Simulation summary

PSr₄Ta (P3̄m1) by r²SCAN → largest atomic moment 0.13 μB, magnetisation 0.04 T, size of the spin polarisation at Fermi level 10 %
ZnMn₂(PO₄)₂·H₂O (P2₁/c) by r²SCAN+U → largest atomic moment 4.27 μB, magnetisation 0.00 T, lead of parallel spins over the best other order -9 meV per magnetic atom
Al₂FeTe₆Zn (P2) by r²SCAN+rVV10 → largest atomic moment 3.33 μB, size of the spin polarisation at Fermi level 9 %, lead of parallel spins over the best other order -101 meV per magnetic atom
F₆NiPd₂ (Pbcn) by r²SCAN+U → largest atomic moment 1.72 μB, magnetisation 0.00 T, lead of parallel spins over the best other order -69.3 meV per magnetic atom
AsKTc (P4/nmm) by r²SCAN+rVV10 (remark: the magnetic order is undecided) → largest atomic moment 0.72 μB, magnetisation 0.00 T, size of the spin polarisation at Fermi level 0.00 %, lead of parallel spins over the best other order -1 meV per magnetic atom
PmUSn3 (P-1) by r²SCAN (remark: 4f moments left out; the magnetic order is undecided) → largest atomic moment 2.71 μB, magnetisation 0.28 T, size of the spin polarisation at Fermi level 49 %, lead of parallel spins over the best other order 0.0 meV per magnetic atom
Co₃Pd₂V (C2/m) by r²SCAN (remark: the magnetic order is undecided) → largest atomic moment 1.99 μB, magnetisation 0.58 T, size of the spin polarisation at Fermi level 40 %
CmCoSi (Pnma) by r²SCAN → largest atomic moment 6.71 μB, magnetisation 0.00 T, size of the spin polarisation at Fermi level 0.00 %, lead of parallel spins over the best other order -31 meV per magnetic atom
CGe₂ (P1̄) by r²SCAN → largest atomic moment 0.22 μB, magnetisation 0.00 T, size of the spin polarisation at Fermi level 0.00 %, lead of parallel spins over the best other order -5 meV per magnetic atom
CoIr2S5 (C2/c) by HSE06+D3 (remark: the magnetic order is undecided) → largest atomic moment 1.11 μB, magnetisation 0.09 T, lead of parallel spins over the best other order -1 meV per magnetic atom
AgFeMnO₄ (P2/c) by r²SCANh → largest atomic moment 3.97 μB, magnetisation 0.26 T, lead of parallel spins over the best other order -26 meV per magnetic atom
IrNiPdRuYZn (Cm) by r²SCAN (remark: the magnetic order is undecided) → largest atomic moment 0.32 μB, magnetisation 0.01 T, size of the spin polarisation at Fermi level 1 %, lead of parallel spins over the best other order 0.0 meV per magnetic atom
Mn₂Rh₂S₅ (C2/c) by r²SCAN+rVV10 → largest atomic moment 4.01 μB, magnetisation 0.00 T
BiCoGeO₅ (Pm) by r²SCAN+U+rVV10 → largest atomic moment 2.85 μB, magnetisation 0.00 T, lead of parallel spins over the best other order -198 meV per magnetic atom
Ni6Fe2O9 (P-31m) by r²SCAN+U → largest atomic moment 3.98 μB, magnetisation 0.00 T, lead of parallel spins over the best other order -112 meV per magnetic atom
AlCu₄LiO₈ (F4̄3m) by r²SCAN+U → largest atomic moment 0.99 μB, magnetisation 0.00 T, lead of parallel spins over the best other order -6 meV per magnetic atom
CoGaSn2Sb3 (R-3m) by r²SCAN+rVV10 (remark: the magnetic order is undecided) → largest atomic moment 0.47 μB, magnetisation 0.01 T, size of the spin polarisation at Fermi level 56 %, lead of parallel spins over the best other order 0.0 meV per magnetic atom
Co₂Pd₃ (I4/mmm) by r²SCAN → largest atomic moment 2.23 μB, magnetisation 0.89 T, size of the spin polarisation at Fermi level 64 %, lead of parallel spins over the best other order 29 meV per magnetic atom
CY₅ (I4/m) by r²SCAN → largest atomic moment 0.21 μB, magnetisation 0.00 T, size of the spin polarisation at Fermi level 0.00 %, lead of parallel spins over the best other order -22 meV per magnetic atom
CrNaTe₂ (Fd3̄m) by r²SCAN+rVV10 → largest atomic moment 3.27 μB, magnetisation 0.34 T, lead of parallel spins over the best other order 24 meV per magnetic atom; vs experiment: CrNaTe2 (P-3m1): saturation moment per atom = 0.65 μB (single crystal, in a saturating field, 2 K, SQUID magnetometry)
CoZnZr₃ (P4mm) by r²SCAN (remark: the magnetic order is undecided) → largest atomic moment 1.54 μB, magnetisation 0.05 T, size of the spin polarisation at Fermi level 16 %, lead of parallel spins over the best other order -2 meV per magnetic atom
Cu₅FeO₄ (I4̄m2) by HSE06 → largest atomic moment 3.79 μB, magnetisation 0.00 T, lead of parallel spins over the best other order -4 meV per magnetic atom
FeO₄Zn₃ (Pmn2₁) by r²SCAN+U → largest atomic moment 3.32 μB, magnetisation 0.00 T, lead of parallel spins over the best other order -1 meV per magnetic atom
Fe₇Hf₄Nb₂ (R3̄m) by r²SCAN → largest atomic moment 2.55 μB, magnetisation 0.72 T, size of the spin polarisation at Fermi level 4 %, lead of parallel spins over the best other order 12 meV per magnetic atom